DFT results

DFT-r2SCAN run on (100)-oriented Be2S3Zn surface (Imm2) finished: surface energy = 0.7 J/m²
DFT-PBEsol run on ordered Hf1.5Ti0.5B2N (P-6m2) finished: bulk modulus = 269 GPa
DFT-r2SCAN run on Li11Ni5Ge4O17F3 (P-1) finished: bulk modulus = 138 GPa
r2SCAN+U run on Cs4KNiO4 (P21/c) finished: calculated band gap = 1.3 eV
r2SCAN+U+rVV10 run on V3(O2)F13 (P-1) finished: calculated band gap = 1.3 eV
DFT-r2SCAN run on rock-salt ScS (Fm-3m) finished: spread of the superconducting gap over the Fermi surface in r2SCAN, with any correction for spin-orbit coupling = 54 %, London penetration depth without defects in r2SCAN, with any correction for spin-orbit coupling = 40 nm, coherence length without defects in r2SCAN, with any correction for spin-orbit coupling = 62 nm, product of λ and the phonons' mean square energy in r2SCAN, with any correction for spin-orbit coupling = 327 meV², logarithmic mean energy of the phonons that couple = 16.0 meV
an optimally tuned hybrid with spin-orbit coupling run on GeHg2Se4 (I-4) finished: calculated band gap = 1.2 eV [measured: band gap 1.17 eV (low-temperature tetragonal)]
DFT-HSE06 run on AlCu2O4Rh (P-3m1) (remark: with a line 91% as strong at 595 cm⁻¹) finished: strongest infrared line in HSE06 = 426 cm⁻¹
r2SCAN+rVV10 run on Cl6Cs2HgSb (Fm-3m), wavelength: 633, thickness: 10 finished: contrast of the reflectance between polarisations at 633 nm = 0 points
DFT-r2SCAN run on Ge2Hf7N10 (P-3m1) finished: formation energy = -1.4 eV per atom
DFT-r2SCAN run on AuCu2Ga8 (P4/mmm) finished: formation energy = -0.1 eV per atom
DFT-HSE06 run on Sr2IrO4 (P-62m) finished: calculated least direct gap = 1.59 eV [measured: Sr2IrO4 (layered perovskite, K2NiF4-derived, I41/acd): smallest direct gap 0.43 eV (single crystal, 10 K, spectroscopic ellipsometry)]
DFT-r2SCAN run on (13-1)-oriented Ag4AsPSe6 surface (Cm) finished: surface energy = 0.2 J/m²
DFT-r2SCAN run on Sc6RuN4 (I4/mmm), (001) surface finished: surface energy = 1.1 J/m²
r2SCAN+rVV10 run on KNbS2 (P-6m2) finished: hole mass in the heaviest direction = 0.72 mₑ, holes' distance to the next band at their edge = 2.77 eV, holes' least distance to the next band, among the states near their edge = 2.67 eV, distance from the holes' edge to the other spin's = 0.00 eV
r2SCAN+rVV10 run on (411)-oriented Sb2SiTa5 surface (I4/mcm) (remark: perhaps lowered by a distortion) finished: surface energy = 1.9 J/m²